Ta2Ni7 [No. 12]
functional: SevenNet-l3i5 (machine-learned potential)
mean atomic volume: 12.0 Å³ per atom

Mn6NiBi2 [No. 189]
functional: LDA
remark: doubtful: it relaxed to a cell whose proportions differ from the given one's by over 8%
mean atomic volume: 15.1 Å³ per atom

Pt [R-3m], +1% biaxial strain in the (0001) plane
functional: r2SCAN
mean atomic volume: 15.5 Å³ per atom
experiment: unstrained Pt (Fm-3m): volume = 15.08 Å³/atom (diffraction)

A15 V3Co
functional: PBEsol
mean atomic volume: 12.1 Å³ per atom

Sr3CaO12 [No. 5]
functional: PBEsol
mean atomic volume: 13.6 Å³ per atom

LiYTi2O6 [No. 146], uniaxial strain ε = -0.5% along [11-20]
functional: r2SCAN
mean atomic volume: 10.9 Å³ per atom

Y2Au3Si [No. 25]
functional: MACE-MPA-0 (machine-learned potential)
mean atomic volume: 21.3 Å³ per atom

TaAl5 [No. 155]
functional: HSEsol
mean atomic volume: 15.9 Å³ per atom

Ti6IrS2 [No. 189]
functional: PBEsol
mean atomic volume: 14.7 Å³ per atom

MgHfPd2 [No. 225]
functional: LDA
mean atomic volume: 16.2 Å³ per atom

Ba4SbTe2I [No. 139]
functional: vdW-DF-cx
mean atomic volume: 42.7 Å³ per atom

BaSrHg2Sb2 [No. 164]
functional: r2SCAN
mean atomic volume: 32.2 Å³ per atom